Calculated properties

compound, symmetry, system, expt., method, result
TiNbSiGe, "Pmm2, orthorhombic", -, -, PBEsol, formation energy -0.48 eV per atom
β-H2NiO2, -, -0.75% (0001) biaxial strain, "unstrained H2NiO2 (P-3m1): volume 7.80 Å³/atom (293 K, diffraction)", LDA+U, volume 7.0 Å³ per atom